Computed values

Crystal & Space group & System & experiment & Method & Remark & Result \\
\hline
BaPbTi2O6 & Amm2, no. 38 & (001)-plane biaxial strain: -0.75% & - & PBEsol & - & lattice parameter a 7.791 Å; b 5.593 Å; c lattice constant 5.720 Å; density 7.146 g cm⁻³; mean distance to the closest neighbouring atom 2.027 Å; minimum first-shell coordination distance d_min of Ti 1.855 Å \\
Mg4Se3Te & Cm, no. 8 & - & - & PBEsol+D3(BJ) & doubtful: it includes the strain energy of another functional's geometry & heat of formation -1.05 eV atom⁻¹ \\
TaReS3Se & P3m1, no. 156 & - & - & LDA & - & calculated energy band gap 0.00 eV \\
Hf4VN3 & P63/mmc, no. 194 & - & - & PET-OMat-S (machine-learned potential) & - & lowest zone-centre optic mode frequency (negative when imaginary) 24.82 cm^-1 \\
GeSi5N8 & Pm & -3.6% biaxial strain in the (100) plane, other dimensions held & - & r2SCAN & - & calculated energy band gap 5.14 eV \\
PtPdSi & F-43m, no. 216 & using the PtCoSi cell parameters & - & PET-OMat-S (machine-learned potential) & - & Hill shear modulus 66.45 GPa; Young's modulus (Voigt–Reuss–Hill average) 186.2 GPa; elastic stiffness coefficient c11 401.9 GPa; elastic stiffness coefficient c12 271.4 GPa; elastic stiffness coefficient c44 67.26 GPa; polycrystalline Poisson's ratio ν (Hill average) 0.401 \\
Pb2ScTaS6 & Pmna, no. 53 & - & - & PET-OMAD-S (machine-learned potential) & - & max. Γ phonon freq. (computed cell) 417.1 cm^-1; energy relative to the ordered C2/m structure 16.00 meV/atom \\
hafnium zirconate & Pc, no. 7 & uniaxial [100] strain of -0.5% & - & PBE & - & calculated minimum vertical band gap 3.877 eV \\
lanthanum scandium oxide & R-3c, no. 167 & 2 GPa & LaScO3 (Pnma) at ambient pressure: band gap = 6.0 eV (onset of optical conductivity) & HSEsol & - & calculated minimum vertical band gap 5.797 eV \\
CdZnO2 & R3m & +2% biaxial strain in the (0001) plane, other dimensions held & - & PBEsol0 & - & calculated energy band gap 1.92 eV \\
C7Sn & P3m1, no. 156 & - & - & r2SCAN & - & volume per atom 7.9 Å3/atom \\
HfVCN & R3m & - & - & PBEsol & - & lowest zone-centre optic mode frequency (negative when imaginary) 158.7 cm^-1 \\
Ga2AlN2Sb & P3m1, no. 156 & - & - & PBE & - & volume per atom 16.9 Å3/atom \\
rock-salt lithium chloride & - & - & volume = 17.00 Å³/atom (diffraction) & PBE & - & volume per atom 17.0 Å3/atom \\
RbTa2O5 & Cmmm, no. 65 & - & - & SevenNet-0 (machine-learned potential) & - & Debye temperature derived from elastic moduli 448.9 K \\
Au3In2Sn & C2/m & - & - & PBEsol & - & volume per atom 20.8 Å3/atom \\